DFT results

Compound	Space group	System	Method	Result	expt.
CsRhSe2	R-3m	-	DFT (r2SCAN)	formation energy -0.82 eV/atom	-
orthorhombic Sb2Al3PAs4	Imm2	-	MACE-MPA-0 (machine-learned potential)	formation energy -0.13 eV/atom	-
triclinic C4H5IN2O	P-1	external pressure of 2 GPa	r²SCAN+D3(BJ)	lattice constant a 6.243 Å; lattice constant b 7.152 Å; lattice constant c 7.001 Å; density 2.726 g/cm³; mean distance to the nearest neighbour 1.240 Å; shortest distance from I to its first shell of neighbours 2.046 Å	C4H5IN2O (P-1): a = 6.526, b = 7.349, c = 7.64 Å (single crystal, 293 K, single-crystal diffraction, on the paper's own axes)
2H-molybdenum(IV) telluride	P63/mmc	-	r²SCAN+rVV10	computed band gap 0.86 eV	band gap = 0.85 eV (ionic gate spectroscopy)